Calculated properties

YNiAl2 (space group Cmcm)
functional: RPBE
cell length a: 4.088 Å
b lattice parameter: 10.367 Å
unit-cell parameter c: 6.936 Å

HoFeO3 (holmium orthoferrite) (space group Pnma, no. 62)
functional: r²SCAN0
cell length a: 5.547 Å
b lattice parameter: 7.554 Å
unit-cell parameter c: 5.227 Å
expt.: a = 5.591, b = 7.602, c = 5.278 Å (orthorhombic perovskite, 300 K, Pnma setting, powder X-ray diffraction, on the paper's own axes)